DFT results

Measurements on Sr(NO3)2 (Pa-3) find a static permittivity of 5.33 (powder, 292 K, radio-frequency dielectric measurement). Calculations on strontium nitrate (Pa-3, No. 205) with HSE06+D3 yield a static permittivity of 5.8.
As measured, BaF2 (Fm-3m) has a static permittivity of 7.33 (fluorite, single crystal, at 1 MHz). Calculations on cubic barium fluoride (Fm-3m, No. 225) with PBE0 yield a static permittivity of 8.2.
Measurements on Li2MoO4 (R-3) find a static permittivity of 5.5 (ceramic, at microwave frequency). With DFT (PBE), we obtain for phenakite-type lithium molybdate a static permittivity of 5.5.
In the lab, MgCO3 (R-3c) shows a static permittivity of 8.1 (298 K). Calculations on magnesite (magnesium carbonate) with B3LYP yield a static permittivity of 6.9.
Experiment gives ZrS2 (P-3m1) a static permittivity of 34.5 (CdI2 type, in the basal plane, 298 K, from oscillator fit to reflectance, infrared reflectance). Calculations on 1T-zirconium disulfide with r²SCANh yield a static permittivity of 27.8.
In the lab, SnS2 (P-3m1) shows a static permittivity of 17.8 (in the basal plane, infrared reflectivity). Calculations on 2H-tin disulfide (P-3m1, No. 164) with r²SCANh yield a static permittivity of 11.9.
Experimentally, CdCr2Se4 (Fd-3m) has a static permittivity of 14.2 (spinel, 295 K). Calculations on cadmium chromium selenide spinel with revPBE+D3 (remark: D3 may have made this false) yield a static permittivity of 14.6.
When KBr (Fm-3m) is measured, the static permittivity is 4.78 (298 K, at 2 MHz). Calculations on B1 potassium bromide with B3LYP yield a static permittivity of 5.5.
In the lab, CuAlO2 (R-3m) shows a static permittivity of 5.5 (single crystal, along c, polarized infrared reflectance). Calculations on delafossite CuAlO2 (R-3m) with PBE+D3 yield a static permittivity of 9.6.
Calculations on alpha-LFP with PBE0 yield a static permittivity of 8.7.
As measured, BaSi2O5 (Pnma) has a static permittivity of 6.7 (polycrystal, 92% dense, Hakki-Coleman resonator). With hybrid DFT (HSE06), we obtain for low-barium disilicate a static permittivity of 8.2.
Experimentally, CoTiO3 (R-3) has a static permittivity of 19.5 (ceramic, at microwave frequency). With HSEsol, we obtain for cobalt(II) titanate (R-3, No. 148) a static permittivity of 19.5.
Measurements on Mg3(BO3)2 (Pnnm) find a static permittivity of 7.2 (ceramic, at 16 GHz). Calculations on magnesium orthoborate (Pnnm, No. 58) with BLYP yield a static permittivity of 8.1.
In experiments on CoGa2O4 (spinel, Fd-3m), the static permittivity is 9.2. Calculations on inverse spinel cobalt gallate (Imma, No. 74) with r²SCAN+rVV10, with HSE06's ε∞ yield a static permittivity of 10.3.
With revPBE+D3, we obtain for cubic scandium fluoride a static permittivity of 9.0.
In experiments on SnS (Pnma), the static permittivity is 32 (orthorhombic, distorted NaCl). With r²SCAN+rVV10, we obtain for alpha-tin monosulfide (Pnma, No. 62) a static permittivity of 27.6.
Calculations on orthorhombic yttrium orthoferrite (Pnma, No. 62) with B3LYP yield a static permittivity of 32.0.
Measurements on Sr3Ga3TaSi2O14 (P321) find a static permittivity of 11.8 (langasite type, single crystal, along a, 298 K). With PBE+D3, we obtain for STGS (P321, No. 150) a static permittivity of 15.3.
In the lab, La2Ti2O7 (P21) shows a static permittivity of 60 (perovskite layer, ceramic). Calculations on lanthanum dititanate (P2₁, No. 4) with DFT (PBEsol) yield a static permittivity of 58.0.
When Sr5Nb4O15 (P-3c1) is measured, the static permittivity is 40 (polycrystal, 93% dense, microwave resonator). With PBE0, we obtain for Sr₅Nb₄O₁₅ (P-3c1, No. 165) a static permittivity of 80.7.
Experimentally, Sr2AlNbO6 (Fm-3m) has a static permittivity of 18.7 (polycrystal, 90 K, capacitance bridge). With PBE0, we obtain for Sr2AlNbO6 (Fm-3m) a static permittivity of 26.9.
Experiment gives GdAlO3 (Pnma) a static permittivity of 19.5 (orthorhombic, microwave frequencies). With HSEsol, we obtain for orthorhombic gadolinium aluminate a static permittivity of 17.8.
As measured, Bi4Ge3O12 (I-43d) has a static permittivity of 16 (cubic, single crystal, unclamped). Calculations on BGO (bismuth germanate) with r²SCAN+D3 yield a static permittivity of 15.6.
Experiment gives Gd2CuO4 (I4/mmm) a static permittivity of 13.5 (single crystal, in the basal plane, 300 K, infrared reflectance). With r²SCAN+D4, with PBEsol+U's ε∞, we obtain for Gd2CuO4 (I4/mmm) a static permittivity of 19.8.